DFT results

crystal & space group & system & measured & method & remark & result \\
\hline
Gd₃(BO₃)S₃ & No. 2 & - & - & DFT (PBE) & - & formation energy -2.58 eV/atom \\
UNi₄P₂ & No. 136 & - & - & r2SCAN meta-GGA & - & formation energy -0.73 eV/atom \\
ordered K₀.₅Li₀.₅ClO₄ & No. 147 & compare: mixture & - & PBE against the same mixture & - & energy in PBE above the mixture of its competing phases 63 meV per atom \\
Na6CuPd2O6 & Cmmm & - & - & r2SCAN meta-GGA & - & density 3.31 g/cm³; energy above competing phases 77 meV/atom; cohesive energy 3.53 eV/atom \\
CeFeSi₂ & No. 63 & - & - & DFT (PBE) & - & density 6.19 g/cm³; energy above competing phases 14 meV/atom; cohesive energy 5.29 eV/atom; states at Fermi level 1.02 per eV per atom \\
ordered CsBa₀.₅Sr₀.₅I₃ & No. 12 & - & - & HSE06 hybrid DFT & - & calculated band gap 4.57 eV \\
lithium carbonate & No. 8 & - & Li2CO3 (C2/c): optical gap = 7.5 eV (roughly, between 7.1 and 7.6 eV by the onset's assumed shape, at 295 K, by reflection electron energy loss spectroscopy) & r2SCAN0 & - & calculated band gap 8.19 eV \\
LiY₃As₂Se₂ & No. 166 & - & - & HSE06 hybrid DFT & - & volume 23.9 Å³/atom \\
Hf₂BiS & No. 164 & - & - & r2SCAN+rVV10 & - & density 11.34 g/cm³; energy above competing phases 118 meV/atom; cohesive energy 5.64 eV/atom; states at Fermi level 0.50 per eV per atom \\
Na₄SnO₃ & No. 2 & - & - & r2SCAN meta-GGA & - & calculated band gap 1.12 eV \\
Li2CrH7 & Imm2 & - & - & r2SCAN meta-GGA & - & largest atomic moment 0.74 μB; magnetisation 0.00 T; lead of parallel spins over the best other order -18 meV per magnetic atom \\
RbLiSiP₂ & No. 67 & - & - & r2SCAN+rVV10 & - & formation energy -0.67 eV/atom \\
RhSn4 & R-3m & - & - & r2SCAN meta-GGA & - & magnetic moment 0.00 μB/atom \\
LaBiMn₂O₆ & No. 5 & - & - & r2SCAN meta-GGA & - & largest atomic moment 3.71 μB; magnetisation 0.77 T; size of the spin polarisation at Fermi level 100 %; lead of parallel spins over the best other order 58 meV per magnetic atom \\
Fe₂IrH & No. 164 & double counting: fixed, kelvin: 600 & - & PBEsol+DMFT at 600 K with a fixed double counting & - & magnetic ions' share of the states at the poorer edge of the gap by DMFT, taken as 0 if there is no gap or a wide band sets it 0.0 % \\
Rb2NaRhF6 & Fm-3m & - & - & DFT (PBE) & - & shear modulus 21.3 GPa; Young's modulus 54 GPa \\
Li₃NiMn₂F₁₂ & No. 109 & - & - & r2SCAN+U & - & volume 10.7 Å³/atom \\
SrMn2O4 & Ama2 & - & - & PBE+U & - & largest atomic moment 3.38 μB; magnetisation 0.00 T; lead of parallel spins over the best other order -5 meV per magnetic atom \\
Co3GaGe2 & P6/mmm & - & - & r2SCAN meta-GGA & - & magnetic moment 0.00 μB/atom \\
CaNi2AlO6 & Ama2 & - & - & r2SCAN+rVV10 & - & volume 11.2 Å³/atom \\
CuPt₁₁O₁₆ & No. 121 & - & - & r2SCAN meta-GGA & - & formation energy -0.57 eV/atom \\
LiMg₂Sn & No. 225 & - & - & r2SCAN meta-GGA & - & magnetic moment 0.00 μB/atom \\
RbCuFeF₆ & No. 1 & - & - & r2SCAN meta-GGA & - & lead of parallel spins over the best other order -61.5 meV per magnetic atom \\
TiVMn & Imma & double counting: fixed, kelvin: 600 & - & PBEsol+DMFT at 600 K with a fixed double counting & - & magnetic ions' share of the states at the poorer edge of the gap by DMFT, taken as 0 if there is no gap or a wide band sets it 0.0 %; mean lasting moment of the Mn atoms by DMFT 0.1 μB \\
Li₂CuVS₄ & No. 82 & - & - & r2SCAN+rVV10 & - & density 2.78 g/cm³; energy above competing phases 38 meV/atom; cohesive energy 4.11 eV/atom \\
IF3 & Pnma & - & - & r2SCAN+rVV10 & - & calculated band gap 2.48 eV \\
Cs₄Th₃O₈ & No. 166 & - & - & DFT (PBE) & - & formation energy -2.58 eV/atom \\
Y₂CuO₄ & No. 64 & double counting: following, kelvin: 600 & - & PBEsol+DMFT at 600 K, paramagnetic & - & paramagnet's largest lasting local moment along one axis by DMFT 0.8 μB; largest instantaneous local moment along one axis by DMFT 0.91 μB \\
SrNdFeO₄ & No. 107 & - & - & r2SCAN+U & 4f moments left out & largest atomic moment 3.85 μB; magnetisation 0.00 T; lead of parallel spins over the best other order -237 meV per magnetic atom \\
Pt₃Al & No. 221 & - & Pt3Al (phase not stated): density = 17.453 g/cm³ (X-ray) & DFT (PBE) & - & density 16.89 g/cm³; energy above competing phases 16 meV/atom; cohesive energy 5.69 eV/atom; states at Fermi level 0.75 per eV per atom \\
MnTcO3 & R32 & transition: Néel & - & r2SCAN+U fit to orders & - & mean-field Néel temperature by the fit to orders 678 K \\
Lu2O3 & Pbcn & - & - & DFT (PBE) & - & magnetic moment 0.00 μB/atom \\